Calculated properties

Formula	Symmetry	Case	Theory	Remark	Bulk modulus B0 [GPa]	expt.
Ti₄Mo	C2/m	-	PET-OMAD-S (machine-learned potential)	-	119	-
TaIrGe	F-43m	-	DFT-PBEsol	-	216	-
NbMo₇	Cmmm	-	DFT-PBEsol	-	268	-
Fr₂KYBr₆	Fm-3m	-	LDA+SOC	-	20	-
Sr₂CaZr₃N₆	C2/m	-	DFT-PBEsol	-	166	-
Hf₂SiPTe₂	P-4m2	-	HSE06+D3(BJ)	-	70	-
VWRhPt	Pmmm	-	PET-OMat-S (machine-learned potential)	-	260	-
Rh₄ZnGe₂	P4/mmm	-	DFT-PBEsol	-	211	-
ordered Ge₀.₅Si₂Sn₀.₅C₂	I-4	-	PET-OMAD-S (machine-learned potential)	-	158	-
Ta₂AlW₆Ti₃	Imm2	-	DFT-PBEsol	-	208	-
Ti₃Mo	Cmcm	-	DFT-PBEsol	-	144	-
ordered Rb₀.₂₅K₀.₇₅NaS	I4mm	-	MACE-MPA-0 (machine-learned potential)	-	25	-
VRh2Pt	P4/mmm	-	PET-OMAD-S (machine-learned potential)	-	268	-
ordered La₂S₂Te₀.₅Se₀.₅	C2/m	-	PET-OMAD-S (machine-learned potential)	-	40	-
ZrAuAl₂	P4/mmm	-	PET-OMAD-S (machine-learned potential)	-	119	-
SrInZn₂Ga	Imm2	-	DFT-PBEsol	-	56	-
BaIrRhB₂	I-4m2	-	PET-OMat-S (machine-learned potential)	-	96	-
BaCaZn	P4/nmm	-	DFT-HSE06	-	17	-
ZnPbAs₂	I-42d	-	DFT-PBEsol	-	55	-
HfZr4Au	P4/mmm	-	DFT-HSE06	-	106	-
B₂CTe	I-42d	-	PET-OMAD-S (machine-learned potential)	-	177	-
LaCuSn	P6₃mc	-	DFT-r2SCAN	doubtful: this method may have relaxed the cell to another structure than the given one	71	-
ordered SrAg₃Al₁.₅Ga₀.₅	P-6m2	-	DFT-PBEsol	-	75	-
Ta₃Ag₂Au	C2/m	-	DFT-r2SCAN	-	185	-
TiNbAl₆	C2/m	-	SevenNet-l3i5 (machine-learned potential)	-	121	-
TiTa2NbC4	P4/mmm	-	SevenNet-l3i5 (machine-learned potential)	-	299	-
Sr₂As₂O₂TeSe₂	C2/m	-	DFT-PBEsol	-	32	-
Ga₂Se₂S₃	C2/m	-	MACE-MPA-0+D3(BJ) (machine-learned potential)	-	28	-
TlCdRhCl₆	P312	-	DFT-PBEsol	-	22	-
EuGe2-type barium disilicide	-	at 0.5 GPa	DFT-r2SCAN	-	57	BaSi2 (Pnma): bulk modulus 27.94 GPa (powder, high-pressure X-ray diffraction)
YNaSSe	Cmmm	-	DFT-PBEsol	-	57	-
Ga2Al2BSb5	R3m	-	PET-OMat-S (machine-learned potential)	-	52	-